Simulation summary

With SevenNet-0 (machine-learned potential), we obtain for tetragonal ordered In0.5Ga0.5As in P4/mmm, #123 a volume of 23 Å³/atom.

Calculations on TaRu2Al in P4/mmm (+1.5% uniaxial strain along [100]) with PBE yield a volume of 15 Å³/atom.

With MACE-MPA-0 (machine-learned potential), we obtain for tetragonal PbAl2SrO6 in P4/mmm, #123 (remark: without LO-TO splitting) a highest zone-center phonon frequency of 576 cm-1.

With BLYP, we obtain for wurtzite AlN in P63mc (remark: without LO-TO splitting) a highest zone-center phonon frequency of 706 cm-1. In experiments on AlN (F-43m), the highest zone-centre phonon is 646 cm⁻¹ (film, infrared spectroscopic ellipsometry).

Calculations on trigonal SnZrSe4 in P-3m1, #164 with r2SCAN (remark: doubtful: it includes the strain energy of another functional's geometry) yield a formation energy of -1.0 eV/atom.

Calculations on monoclinic CSi2N4 in P2_1/m, #11 (-1% uniaxial strain along [010]) with PBEsol yield a lattice constant a of 7.201 Å, a lattice constant b of 2.729 Å, a lattice constant c of 7.304 Å, a density of 3.297 g/cm³, a mean distance to the nearest neighbour of 1.573 Å and a shortest distance from Si to its first shell of neighbours of 1.700 Å.

Calculations on trigonal BaSi2 (-3% biaxial strain in the (0001) plane) with revPBE (remark: without LO-TO splitting) yield a highest zone-center phonon frequency of 427 cm-1. As measured, BaSi2 (orthorhombic, Pnma) has a highest zone-centre phonon of 486 cm⁻¹ (film, Raman microscopy).

With PBE+D3(BJ), we obtain for trigonal ordered GeS0.5Se1.5 in P3m1, #156 a density of 5.311 g/cm³, a mean distance to the nearest neighbour of 2.526 Å, a lattice constant a of 3.549 Å, a lattice constant c of 11.87 Å and a mean distance from the Ge site to its 6 nearest neighbours of 2.533 Å.

With PBEsol, we obtain for tetragonal YSc4N5 in I4/mmm, #139 (+1% uniaxial strain along [001], other dimensions held) a mean distance to the nearest neighbour of 2.227 Å, a shortest distance from N to its first shell of neighbours of 2.212 Å and a longest distance from N to its first shell of neighbours of 2.411 Å.

With PBEsol, we obtain for Cu2PbGeS4 in I-4 a lowest optical phonon at the zone centre (negative if imaginary) of 32.95 cm⁻¹.

With revPBE, we obtain for fcc Co a volume of 11 Å³/atom. When it is measured, the volume is 11.13 Å³/atom (diffraction).

With PBE, we obtain for trigonal Ta6CN2 in P312, #149 (+0.8% biaxial strain in the (10-10) plane) a volume of 14 Å³/atom.

Calculations on Bi5AsSe3Te3 in P3m1 with rVV10 yield a formation energy of -0.3 eV/atom.

Calculations on rhombohedral ordered Sn0.5Ge0.25Si0.25 in R3m, #160 with PET-OMAD-S (machine-learned potential) yield an elastic constant C44 of 22.05 GPa, a Poisson's ratio (Hill average) of 0.295, a Vickers hardness (empirical estimate) of 3.814 GPa, a longitudinal speed of sound in a polycrystal of 4.135 km/s, a transverse speed of sound in a polycrystal of 2.231 km/s and an elastic Debye temperature of 245.1 K.

With HSE06, we obtain for a sheet of WSeTe (remark: doubtful) an electron affinity of 3.0 eV.

Calculations on fluorite-type CoSi2 in Fm-3m, #225 with LAK yield a density of states within about 0.2 eV of the Fermi level of 0.326 states/eV per atom and a mean Fermi velocity of 7.755 10⁵ m/s.

With PBEsol+D3(BJ), we obtain for rhombohedral ordered Ba0.5Sr0.5O in R-3m, #166 (-4.5% biaxial strain in the (0001) plane, other dimensions held) a hole mass (harmonic mean over directions) of 1.139 m_e, an energy relative to the unstrained cell of 51.85 meV/atom and a mean in-plane stress, positive in tension of -11.15 GPa.

Calculations on layered perovskite TiLaKO4 (-1.6% biaxial strain in the (001) plane) with LDA yield a mean electron effective mass of 0.78 m_e.

Calculations on monoclinic TaY2SbO8 in Cm, #8 with MACE-MPA-0 (machine-learned potential) yield a bulk modulus of 112 GPa.

With MACE-MPA-0 (machine-learned potential), we obtain for trigonal InCu2YO4 in P-3m1, #164 a bulk modulus of 113 GPa.

Calculations on Mn2Ti Laves phase with r2SCAN (remark: doubtful) yield a density of states within about 0.4 eV of the Fermi level of 0.758 states/eV per atom, a spin polarisation near the Fermi level of 33.29 % and a largest spin moment on one atom of 2.203 μB.

With HSE06@PBE, we obtain for monoclinic ordered Al0.8Ga0.2P0.8Sb0.2 in Cm, #8 (-4.5% biaxial strain in the (001) plane) a calculated smallest direct gap of 1.142 eV.

Calculations on tetragonal ordered ZnS0.5Se0.5 in P-4m2, #115 (+1.5% biaxial strain in the (001) plane) with GW (G₀W₀@LDA) yield a calculated smallest direct gap of 2.237 eV.

Calculations on orthorhombic Al3Cu2 in Immm, #71 (-0.8% uniaxial strain along [100]) with PBEsol yield a longest distance from Al to its first shell of neighbours of 2.890 Å and a mean transverse strain of 0.331 %.